Crystal & Space group & Case & Method & E$_f$ [eV/atom] & observed \\
\hline
Rb$_2$MgCrCl$_6$ (rubidium magnesium chromium chloride) & P4/mmm & - & r2SCAN+U+rVV10 & -1.99 & - \\
NaSbTe$_2$ & R$\bar{3}$m & - & r2SCAN+D3 & -0.54 & - \\
Co$_3$NiAlSi$_3$ (cobalt nickel aluminum silicide) & R3 & - & r2SCAN & -0.50 & - \\
LaCoO$_3$ (lanthanum cobalt oxide) & Pnma & without spin polarization & r2SCAN+U & -2.53 & LaCoO3 (R-3c): formation enthalpy = -1232 kJ/mol (powder, 298.15 K, acid solution calorimetry) \\
Na-Tl-Bi compound Na$_3$Tl$_2$Bi$_3$ & Cmcm & - & r2SCAN+rVV10 & -0.22 & - \\
Nb-Ru-Ir compound Nb$_2$RuIr & I4/mmm & - & PBE & -0.34 & - \\
As$_4$OsSi$_4$ & P1 & - & r2SCAN & -0.20 & - \\
AsBe$_3$Eu$_3$P$_2$ & P$\bar{6}$2m & - & r2SCAN & -0.94 & - \\
Lu2Mn3FeB4 & P42/mcm & - & r2SCAN & -0.42 & - \\
Co-Ni-Pt compound Co$_4$NiPt & P$\bar{6}$ & - & PBE & -0.05 & - \\
PbBi2Se4 & R-3m & - & r2SCAN & -0.50 & - \\
KCu$_5$S$_4$ (potassium copper sulfide) & P$\bar{4}$m2 & - & PBEsol & -0.40 & - \\
Ca-Au-Sn compound CaAuSn & F$\bar{4}$3m & - & r2SCAN & -0.71 & - \\
Mn-Cu-Al compound Mn$_2$Cu$_5$Al & P4/mmm & - & r2SCAN & -0.11 & - \\
C$_2$CdCs$_2$O$_6$ & R$\bar{3}$m & - & HSE06 & -1.58 & - \\
NaNbV$_2$O$_8$ (sodium niobium vanadium oxide) & C2/m & - & r2SCAN+rVV10 & -2.63 & - \\
Cl$_4$Fe$_2$O & P$\bar{1}$ & - & r2SCANh & -1.30 & - \\
LaRuI (lanthanum ruthenium iodide) & P$\bar{3}$m1 & - & r2SCAN+rVV10 & -0.89 & - \\
LaAuCdAs$_2$ (lanthanum gold cadmium arsenide) & P2/m & - & r2SCAN+rVV10 & -0.81 & - \\
NbVO$_4$ (niobium vanadium oxide) & I4$_1$md & - & PBE & -2.49 & - \\
NiVF6 & P-1 & - & r2SCAN+U & -2.75 & - \\
Zr2RhPd & P4/mmm & - & r2SCAN & -0.69 & - \\
Fe$_2$MoO$_4$ (iron molybdenum oxide) & P4$_1$22 & - & r2SCAN+U & -1.71 & - \\
RbKCl (rubidium potassium chloride) & P4/nmm & - & r2SCAN+rVV10 & -1.46 & - \\